First-principles data

With r²SCAN, we obtain for Au4N3Ti4 in #166 a volume of 13 Å³/atom.

Calculations on Pt10Au3Zn3 in P4/mmm with r²SCAN yield a volume of 15 Å³/atom.

With r²SCAN, we obtain for Ge2LiNi2 in #164 a volume of 13 Å³/atom.

Calculations on Mo5N9Ta in #8 with r²SCAN yield a volume of 11 Å³/atom.

Calculations on Ta6Au2C3 in R-3m with r²SCAN yield a volume of 15 Å³/atom.

With r²SCAN, we obtain for ordered Ti3In0.5Ga0.5 in #51 a volume of 17 Å³/atom.

Calculations on Cu3Pd in #194 with r²SCAN yield a volume of 12 Å³/atom. As measured, Cu3Pd (P4/mmm) has a volume of 12.50 Å³/atom (diffraction).

Calculations on Si2W in #70 with r²SCAN yield a volume of 13 Å³/atom. Experimentally, Si2W (I4/mmm) has a volume of 13.48 Å³/atom (diffraction).

With r²SCAN, we obtain for Ga2GeNiSr in #107 a volume of 19 Å³/atom.

Calculations on Sc12Co2OsSnSi2 in Immm with r²SCAN yield a volume of 20 Å³/atom.

Calculations on CoScSi2 in #63 with r²SCAN yield a volume of 15 Å³/atom.

With r²SCAN, we obtain for Ge3Nb5Ni in #193 a volume of 16 Å³/atom.